At the r2SCAN level, AuIn4La (Cmcm) shows a theoretical E_gap of 0.00 eV. According to r2SCAN, Sr2WO5 (Pnma) has an electron effective mass along b of 0.54 m0, a me*[001] of 15 m0 and a me* along a of 24 m0. At the r2SCAN level, Nb2RuTa (P4/mmm) shows a main component Vzz of the EFG tensor at Ta of -15.2 ×10²¹ V/m², an EFG asymmetry (Ta) of 0.00, a Ta quadrupolar coupling magnitude of 1167 MHz, a max. NQR freq. (Ta) of 250 MHz, a main component Vzz of the EFG tensor at Nb of 1.03 ×10²¹ V/m² and an EFG asymmetry (Nb) of 0.81. At the r2SCAN level, Ta5NbMo4 (P4/mmm) (remark: metallic, and in good metals electrons carry most of the heat) shows a K/G of 3.57, a speed of longitudinal sound waves of 4.78 km s⁻¹, a transverse sound velocity of 2.16 km s⁻¹, a mean sound velocity vm of 2.43 km s⁻¹, a θD of 282 K and an amorphous limit of the lattice thermal conductivity of 0.77 W/m·K. At the r2SCAN level, C2NOSc4 (I-4m2) shows a mean atoms-in-molecules (AIM) charge on Sc of 1.80 e, a mean atoms-in-molecules (AIM) charge on C of -1.95 e, a mean atoms-in-molecules (AIM) charge on O of -1.47 e and a mean atoms-in-molecules (AIM) charge on N of -1.85 e. According to HSE06, Bi6Ca4O13 (Amm2) has a theoretical E_gap of 2.90 eV. Experiment gives it a band gap of 2.82 eV (powder, diffuse reflectance). At the r2SCAN level, ScCo6Ga5 (Cmmm) shows a scandium 3d occupation number per atom of 2.1, an occupied Sc 3d band center relative to the Fermi level of -2.44 eV, a cobalt 3d occupation number per atom of 8.0, an occupied Co 3d band center relative to the Fermi level of -1.75 eV, a gallium 4s occupation number per atom of 1.1 and an occupied Ga 4s band center relative to the Fermi level of -7.47 eV. According to HSE06, CuNpO8Pb2 (C2/m) has a theoretical E_gap of 2.10 eV. At the r2SCAN level, TaZn5Zr6 (Immm) shows a mean Bader atomic volume of zirconium of 16.8 Å3, a mean Bader atomic volume of tantalum of 24.5 Å3 and a mean Bader atomic volume of zinc of 20.0 Å3. At the r2SCAN level, AuPdPtSc (I-4m2) shows a scandium 3d occupation number per atom of 1.8, an occupied Sc 3d band center relative to the Fermi level of -2.80 eV, a palladium 4d occupation number per atom of 9.3, an occupied Pd 4d band center relative to the Fermi level of -2.81 eV, a platinum 5d occupation number per atom of 9.1 and an occupied Pt 5d band center relative to the Fermi level of -2.92 eV. According to r2SCAN+rVV10, HoPaSe4 (C2/m) has an effective mass of electrons in the layer plane of 4.4 m0, a me* (DOS) of 11 m0, an effective conduction band density of states (300 K) of 9.1e+20 cm^-3, a CB1–CB2 separation of 0.01 eV, an effective mass (holes) of 0.66 m0 and an in-plane mh* of 0.59 m0. At the r2SCAN level, Ag2Au8Mn (C2/m) shows a site-resolved magnetic moment (Mn) of 4.34 μB. At the r2SCAN+rVV10 level, At6CeCs2Li (Fm-3m) shows a site-resolved magnetic moment (Ce) of 1.04 μB. According to r2SCAN+rVV10, Br2H6MgN2 (Pnma) has a nitrogen 2p occupation number per atom of 4.4, a centroid of the occupied N 2p PDOS (E_VBM = 0) of -4.83 eV, a hydrogen 1s occupation number per atom of 0.5, a centroid of the occupied H 1s PDOS (E_VBM = 0) of -6.13 eV, a bromine 4p occupation number per atom of 5.7 and a centroid of the occupied Br 4p PDOS (E_VBM = 0) of -0.95 eV. According to r2SCAN+rVV10, C16H10I2O2 (C2/c) has a hole effective mass along b of 5.8 m0 and a m* of holes at 10° from the normal to (001) of 17 m0. According to r2SCAN, CaLaPd2In4 (Amm2) (remark: metallic, and in good metals electrons carry most of the heat) has a K/G of 2.45, a speed of longitudinal sound waves of 3.84 km s⁻¹, a transverse sound velocity of 1.98 km s⁻¹, a mean sound velocity vm of 2.21 km s⁻¹, a θD of 231 K and an amorphous limit of the lattice thermal conductivity of 0.53 W/m·K. According to r2SCAN+rVV10 shifted to the HSE06 gap, Mo2Se2Te4W (P3m1) has a n⊥c (λ = 589 nm) of 5.02 and a refractive index along the c axis at 589 nm of 3.78. According to r2SCAN, Pd3Ti2 (Cmcm) has a second-order elastic constant C44 of 12.7 GPa, a second-order elastic constant C55 of 55.2 GPa and a second-order elastic constant C66 of 45.0 GPa. At the r2SCAN level, GdLiO2 (Pnma) shows an average spin moment per Gd atom including induced moments of 7 μB. According to r2SCAN+rVV10, Cl2Re3S4Tl (P-1) has a second-order elastic constant C11 of 121 GPa, a second-order elastic constant C12 of 11.5 GPa, a second-order elastic constant C13 of 10.8 GPa, a second-order elastic constant C22 of 37.4 GPa, a second-order elastic constant C23 of 13.8 GPa and a second-order elastic constant C33 of 35.7 GPa. At the r2SCAN+U level, Cr2O8TbY (F222) shows a formation energy from the elements of -2.80 eV/atom. At the r2SCAN+U level, MnO6P2 (C2/c) shows a m* of holes at 6° from the normal to (001) of 28 m0. At the r2SCAN with spin–orbit coupling level, H10O8S (P-421c) shows a VB spin splitting of 0.00 meV and a spin splitting of the conduction band of 0.00 meV. At the HSE06 level, 6H-perovskite Ba3CeO9Ru2 shows a theoretical direct band gap of 1.58 eV.